DFT results

crystal  symmetry  case  method  remark  calculated band gap [eV]  experiment
Hf2Pt12AlGa  I4/mmm  -  LDA (VWN)  -  0.00  -
Si4C3Sn  Cm  -  HSEsol  -  0.00  -
PdSe2  Pa-3  -  revTPSS  -  0.00  PdSe2 (layered pentagonal, Pbca): band gap 0.5 eV (optical transmission and reflection)
NbMoN  P4/nmm  (100) surface, 6.1 Å film  r²SCAN  -  0.00  -
Ti2Ni2GeSi  Pmc21  -  HISS  -  0.00  -
tetragonal BiOBr  P4/nmm  -  HSE06+D3  -  3.19  band gap 2.7 eV (matlockite, approximate value)
NbMnFeAl  F-43m  -  r2SCAN+SOC  -  0.00  -
ScAl2Si2  P-3m1  -  SCAN+rVV10  -  0.00  -
CdGeAsP  I212121  -  TPSSh  -  0.95  -
Zr3Au2Zn4  -  (001) slab, about 14 Å thick ({10-11} on the underlying hexagonal axes), with Mg for the outermost Zn  HSE06  -  0.00  -
SrPtAgGa2  P4/nmm  -  PBEsol  -  0.00  -
ordered Sb2Se1.5Te1.5  Immm  -  BLYP  -  0.00  Sb2Se1.5Te1.5 (alloy): optical gap 0.09 eV (optical properties)
ordered Zn0.625Cd0.375Te  P1  -  HSE06  -  1.91  -
SrZn2Sn2 (100)  P21/m  18.7 Å film  HSEsol  -  0.00  -
GaAl4P4As (010)  Cm  3.9 Å film  HSE06  -  2.88  -
GeSi3C3Sn (010)  Amm2  13.8 Å film  HISS  -  0.00  -
Sc6Zr2Ag  -  (10-10) slab, about 15 Å thick (on the ordered crystal's own axes)  HSEsol  -  0.00  -
Hf2CSi (11-20)  P63/mmc  6.5 Å film  r²SCAN  -  0.00  -
Ca2LaYAl4Si4  C2/m  -  r2SCAN+SOC  -  0.00  -
CsGaH4 (100)  Pnma  14.8 Å film  HSE06  doubtful: the cells may differ in a second way, such as a distortion that only some of them made, so their differences needn't come from the stated change  5.79  -
NbRhPtCu (100)  I-4m2  3.9 Å film  PBEsol  -  0.00  -
Ca5As4P4  C2/m  -  LDA  -  0.89  -
Mg2SiO4  Fddd  (001) surface, 13.5 Å film  HSE06  -  5.13  bulk Mg2SiO4 (forsterite, Pnma): band gap 8.7 eV (300 K, normal-incidence specular reflectance)
Cu2ZnSiSe3Te  Cm  -  HSE06  -  1.38  -
Sr3Ga4  Immm  (100) surface, 10.7 Å film  r2SCAN+D3(BJ)-ATM  -  0.00  -
CuGePSe (11-20)  R3m  17.3 Å film  HSE06  doubtful  0.26  -
ZnSbI  Cmcm  -  rVV10  doubtful: the gap is so narrow that the bands may be crossed or inverted  0.14  -
Tl2PdClBr3 (010)  Amm2  15.2 Å film  HISS  -  2.72  -
Cu3Al  P63/mmc  -  HSE12s  -  0.00  -
Mg2ZnO3 (001)  P4/nmm  12.7 Å film  HSE06  -  3.14  -
ScNi4Au  F-43m  -  HSE06  -  0.00  -
BaCaCdPAs (110)  Cmc21  12.7 Å film  HSE06  -  1.41  -